{"formula": "Sn2Ge3C", "sg": "#156", "case": "ε_biax = +2.4% in the (10-10) plane", "xc": "DFT-PBEsol", "volume [Å³ per atom]": 23.0}
{"formula": "2H-Ge", "case": "+1% uniaxial deformation along [1-100]", "expt.": "unstrained Ge (Fd-3m): volume = 22.64 Å³/atom (298 K, diffraction)", "xc": "optB88-vdW", "volume [Å³ per atom]": 24.5}